With vdW-DF2, we obtain for CdAl2Bi2 (Cmmm, orthorhombic) an average DOS within approximately ±0.2 eV of the Fermi level of 0.504 states/eV per atom.
With PET-OMAD-S (machine-learned potential), we obtain for 2H-YCuO2 (P6_3/mmc, hexagonal) (under an applied pressure of 6 GPa) an average volume per atom of 14.4 A^3/atom.
Calculations on Si5C3 (Cm, monoclinic) ([001]–[010] shear strain: +2.25%) with SCAN yield an average DOS within approximately ±0.2 eV of the Fermi level of 0.100 states/eV per atom.
Calculations on Sn3Ge (C2/m) (-1.5% uniaxial strain along [100]) with PBEsol yield an a of 11.21 Å, a lattice constant b of 11.29 Å, a lattice parameter c of 3.121 Å, a crystallographic density Dx of 7.211 g/cm3, an average nearest-neighbour interatomic distance of 2.789 Å and a shortest center-to-vertex distance in the Sn coordination polyhedron of 2.818 Å.
With PBEsol, we obtain for Al2TaNbO8 (Imm2) an electron band mass of 1.39 m0.
With LDA, we obtain for TiSnS2Se2 (C2/m) (+1% uniaxial strain along [010]) an average DOS within approximately ±0.2 eV of the Fermi level of 0.310 states/eV per atom.
Calculations on half-Heusler yttrium platinum bismuthide with PBEsol yield an a of 6.644 Å, a crystallographic density Dx of 11.16 g/cm3 and an average nearest-neighbour interatomic distance of 2.877 Å. As measured, YPtBi (F-43m) has a = 6.64 Å (half-Heusler (MgAgAs type), single crystal, X-ray diffraction).
With r2SCAN, we obtain for TaNbMo4P6 (Cm, monoclinic) (biaxially strained by -4.5% in the (100) plane) an average volume per atom of 14.2 A^3/atom.
Calculations on half-Heusler LuPtBi with PBEsol yield an average DOS within approximately ±0.2 eV of the Fermi level of 0.068 states/eV per atom.
With PET-OMat-S (machine-learned potential), we obtain for RuPtNi4Si6 (I-42m) a formation energy of -0.28 eV per atom.
Calculations on YGa2AlN4 (Pm, monoclinic) with LDA yield an orientationally averaged effective hole mass (harmonic average) of 2.041 m0.
Calculations on an isolated sheet of Cr2I2ClBr3 with HSE06 (remark: doubtful) yield a conduction band minimum below the vacuum level of 4.62 eV.
Calculations on KTaO3 (Pm-3m) (-4.5% uniaxial strain along [111], other dimensions held) with rVV10 yield a calculated band gap of 2.12 eV. In the lab, unstrained KTaO3 (Pm-3m) shows a band gap of 3.5 eV (powder, diffuse reflectance).
With PBE+D3(BJ), we obtain for ZrSnSe4 (P2/m, monoclinic) a formation energy of -0.80 eV per atom.
With BLYP, we obtain for Sn7Si5 (P3m1, trigonal) (remark: doubtful: the k-mesh, or the interpolation on it, may be too coarse) an average DOS within approximately ±0.4 eV of the Fermi level of 0.174 states/eV per atom.
Calculations on cesium iodide (CsI) (Pm-3m, cubic) (using the TlI cell parameters) with r2SCAN yield a calculated band gap of 4.17 eV. Experimentally, unstrained CsI (phase not stated) has a band gap of 6.2 eV (Tl-activated, approximate).
Calculations on Ni5S8 (C2/m, monoclinic) (biaxially strained by -2% in the (001) plane) with PBE yield an average volume per atom of 15.1 A^3/atom.
With MACE-MPA-0 (machine-learned potential), we obtain for copper(II) sulfide (CuS) (Pmmn, orthorhombic) (remark: doubtful: it includes the strain energy of another functional's geometry) a formation energy of 0.08 eV per atom. In experiments on CuS (covellite, P63/mmc), the formation enthalpy is -53.1 kJ/mol (298.15 K).
With PBEsol, we obtain for ordered Cd0.6Hg0.4Se (I-4m2, tetragonal) (-3.6% biaxial strain in (110), no Poisson relaxation) a calculated band gap of 0.00 eV.
Calculations on a sheet of HfNBr with PBEsol yield an a of 3.544 Å, a lattice constant b of 4.115 Å, an average nearest-neighbour interatomic distance of 2.324 Å, a thickness t measured between outermost atomic centres of 5.845 Å, a shortest center-to-vertex distance in the N coordination polyhedron of 2.125 Å and a longest N–X distance (X = first-shell neighbor) of 2.127 Å.
Calculations on ordered Sn0.5Ge2.5N4 (Pm, monoclinic) with PBE (remark: doubtful: it includes the strain energy of another functional's geometry) yield a formation energy of 0.11 eV per atom.
Calculations on ZrNi4As2 (P4_2/mnm, tetragonal) (biaxially strained by -2% in the (001) plane) with LDA yield an average DOS within approximately ±0.4 eV of the Fermi level of 0.692 states/eV per atom.
With HSE06@PBE, we obtain for an isolated sheet of SnSb2Te4 (remark: doubtful: the step to a band edge, which was taken from another method's bands, may not hold here) an ionization potential of 5.01 eV.
With PBE, we obtain for Y2Al5BN8 (P3m1, trigonal) (under an applied pressure of 3 GPa) an average volume per atom of 11.6 A^3/atom.